Calculated properties

* ordered GaAs0.8Sb0.2 (space group Cm, monoclinic), uniaxially strained by -1.5% along [010]: DFT (PBEsol) a-axis length 13.49 Å, lattice parameter b 4.012 Å, length of lattice vector c 9.978 Å, mass density 5.428 g cm⁻³, average nearest-neighbour interatomic distance 2.462 Å, shortest center-to-vertex distance in the Sb coordination polyhedron 2.580 Å
* Cu2CdSnTe4 (space group I-42m, tetragonal), +1.2% (001) biaxial strain: DFT (PBEsol) a-axis length 6.264 Å, length of lattice vector c 12.06 Å, mass density 6.094 g cm⁻³, average nearest-neighbour interatomic distance 2.624 Å, shortest center-to-vertex distance in the Cd coordination polyhedron 2.815 Å, distance from Cd to its farthest first-shell neighbor 2.815 Å; vs experiment: unstrained Cu2CdSnTe4 (I-42m): a = 6.198, c = 12.256 Å (powder); unstrained Cu2CdSnTe4 (tetragonal, I-42m): density = 6.1318 g/cm³ (calculated from lattice parameters, X-ray diffraction)
* natrite (Na2CO3), -1.2% (001) biaxial strain: DFT (PBE) a-axis length 8.851 Å, lattice parameter b 5.275 Å, length of lattice vector c 6.218 Å, mass density 2.479 g cm⁻³, average nearest-neighbour interatomic distance 1.683 Å, shortest center-to-vertex distance in the Na coordination polyhedron 2.305 Å; vs experiment: Na2CO3 (C2/m): a = 8.92, b = 5.245, c = 6.05 Å (single crystal, 295 K, single-crystal X-ray diffraction, on the paper's own axes); unstrained Na2CO3 (natrite, C2/m): density = 2.54 g/cm³
* Pb3S2Se (space group P-3m1, trigonal), uniaxially strained by +0.75% along [11-20]: DFT (PBEsol) a-axis length 4.221 Å, length of lattice vector c 20.62 Å, mass density 7.944 g cm⁻³, average nearest-neighbour interatomic distance 2.975 Å, shortest center-to-vertex distance in the Pb coordination polyhedron 2.953 Å, distance from Pb to its farthest first-shell neighbor 3.040 Å
* TiPtSe2Te2 (space group P3m1, trigonal): PBE+D3(BJ) a-axis length 3.781 Å, length of lattice vector c 22.22 Å, mass density 7.923 g cm⁻³, average nearest-neighbour interatomic distance 2.613 Å, shortest center-to-vertex distance in the Ti coordination polyhedron 2.567 Å, distance from Ti to its farthest first-shell neighbor 2.801 Å
* TiGeSi (space group C2/c, monoclinic): DFT (PBEsol) a-axis length 4.872 Å, lattice parameter b 8.363 Å, length of lattice vector c 4.950 Å, mass density 5.616 g cm⁻³, average nearest-neighbour interatomic distance 2.564 Å, angle β between the conventional lattice vectors a and c 119.4 °
* Hf5SnN6 (space group C2/m, monoclinic), -1.2% (010) biaxial strain: DFT (PBEsol) a-axis length 5.562 Å, lattice parameter b 9.758 Å, length of lattice vector c 5.566 Å, mass density 12.76 g cm⁻³, average nearest-neighbour interatomic distance 2.227 Å, shortest center-to-vertex distance in the Hf coordination polyhedron 2.184 Å
* Fe2CoPd (space group Pmmm, orthorhombic): DFT (PBEsol) a-axis length 2.713 Å, lattice parameter b 5.661 Å, length of lattice vector c 9.499 Å, mass density 9.459 g cm⁻³, average nearest-neighbour interatomic distance 2.445 Å, shortest center-to-vertex distance in the Co coordination polyhedron 2.450 Å
* TiGeO4 (space group Cmmm, orthorhombic): DFT (PBE) a-axis length 6.478 Å, lattice parameter b 6.505 Å, length of lattice vector c 2.920 Å, mass density 4.980 g cm⁻³, average nearest-neighbour interatomic distance 1.930 Å
* CuCrO2 (space group C2/m, monoclinic), -1% (001) biaxial strain: DFT (PBEsol) a-axis length 4.881 Å, lattice parameter b 2.929 Å, length of lattice vector c 5.991 Å, mass density 5.918 g cm⁻³, average nearest-neighbour interatomic distance 1.873 Å, shortest center-to-vertex distance in the Cr coordination polyhedron 1.966 Å
* Li2BiSbO6 (space group P4/m, tetragonal), pressurized to 6 GPa: DFT (PBE) a-axis length 5.447 Å, length of lattice vector c 4.007 Å, mass density 6.154 g cm⁻³, average nearest-neighbour interatomic distance 2.064 Å, shortest center-to-vertex distance in the Li coordination polyhedron 2.361 Å, distance from Li to its farthest first-shell neighbor 2.361 Å
* tetragonal BaNi2As2 (space group I4/mmm), -1% uniaxial strain along [001]: DFT (PBE) a-axis length 4.172 Å, length of lattice vector c 11.74 Å, mass density 6.577 g cm⁻³, average nearest-neighbour interatomic distance 2.587 Å, shortest center-to-vertex distance in the As coordination polyhedron 2.368 Å, distance from As to its farthest first-shell neighbor 2.368 Å; vs experiment: unstrained BaNi2As2 (ThCr2Si2-type tetragonal, I4/mmm): a = 4.147, c = 11.619 Å (300 K)
* CuWO4 (space group P-1), -1.5% biaxial strain in the (010) plane: DFT (PBE) a-axis length 4.780 Å, lattice parameter b 4.987 Å, length of lattice vector c 5.963 Å, mass density 7.411 g cm⁻³, average nearest-neighbour interatomic distance 1.865 Å, shortest center-to-vertex distance in the Cu coordination polyhedron 1.947 Å; vs experiment: CuWO4 (triclinic cuproscheelite, P-1): a = 4.709, b = 5.845, c = 4.884 Å (powder x-ray diffraction, on the paper's own axes); unstrained CuWO4 (P-1): density = 7.5 g/cm³ (298 K)
* t-Te: PBE+D3(BJ) a-axis length 4.312 Å, length of lattice vector c 5.971 Å, mass density 6.612 g cm⁻³, average nearest-neighbour interatomic distance 2.917 Å, shortest center-to-vertex distance in the Te coordination polyhedron 2.917 Å, distance from Te to its farthest first-shell neighbor 2.917 Å; vs experiment: a = 4.46, c = 5.93 Å (A8), density = 6.25 g/cm³ (hexagonal chains, 298 K)
* Sn3Se2Te (space group P-3m1, trigonal): DFT (PBEsol) a-axis length 4.279 Å, length of lattice vector c 10.47 Å, mass density 6.422 g cm⁻³, average nearest-neighbour interatomic distance 3.003 Å, shortest center-to-vertex distance in the Sn coordination polyhedron 2.980 Å, distance from Sn to its farthest first-shell neighbor 3.116 Å
* ordered Ba0.5Sr0.5Hf0.5Zr0.5O3 (space group P2/m, monoclinic), pressurized to 6 GPa: DFT (r2SCAN) a-axis length 5.782 Å, lattice parameter b 4.141 Å, length of lattice vector c 5.785 Å, mass density 7.080 g cm⁻³, average nearest-neighbour interatomic distance 2.191 Å, shortest center-to-vertex distance in the O coordination polyhedron 2.050 Å
* ordered TaW0.5Mo0.5Si4 (space group Cmm2, orthorhombic), -1% (100) biaxial strain: DFT (PBE) a-axis length 4.627 Å, lattice parameter b 7.945 Å, length of lattice vector c 9.111 Å, mass density 8.591 g cm⁻³, average nearest-neighbour interatomic distance 2.620 Å, shortest center-to-vertex distance in the Si coordination polyhedron 2.602 Å
* In2GeSiO7 (space group Cm, monoclinic): DFT (r2SCAN) a-axis length 6.657 Å, lattice parameter b 8.730 Å, length of lattice vector c 4.829 Å, mass density 5.362 g cm⁻³, average nearest-neighbour interatomic distance 1.754 Å, angle β between the conventional lattice vectors a and c 102.5 °
* Ni3Cu3Sn2 (space group Pm), +1.5% uniaxial strain along [001]: DFT (PBEsol) a-axis length 5.269 Å, lattice parameter b 4.230 Å, length of lattice vector c 5.401 Å, mass density 9.568 g cm⁻³, average nearest-neighbour interatomic distance 2.543 Å, shortest center-to-vertex distance in the Ni coordination polyhedron 2.533 Å
* Ba6PbSnO2 (space group P4/mmm): DFT (LDA) a-axis length 5.378 Å, length of lattice vector c 10.76 Å, mass density 6.310 g cm⁻³, average nearest-neighbour interatomic distance 2.910 Å
* PbLaScO4 (space group I4mm, tetragonal): DFT (PBEsol) a-axis length 3.914 Å, length of lattice vector c 13.29 Å, mass density 7.420 g cm⁻³, average nearest-neighbour interatomic distance 2.132 Å, shortest center-to-vertex distance in the Pb coordination polyhedron 2.151 Å, distance from Pb to its farthest first-shell neighbor 2.151 Å
* In5P3Sb2 (space group I-4m2): DFT (PBEsol) a-axis length 4.336 Å, length of lattice vector c 30.67 Å, mass density 5.244 g cm⁻³, average nearest-neighbour interatomic distance 2.621 Å
* GeSe, sheet: DFT (PBE) a-axis length 3.976 Å, lattice parameter b 4.259 Å, average nearest-neighbour interatomic distance 2.539 Å, thickness between the outermost atoms 2.609 Å
* ZrPtSi (space group F-43m, cubic): DFT (PBEsol) a-axis length 6.068 Å, mass density 9.346 g cm⁻³, average nearest-neighbour interatomic distance 2.628 Å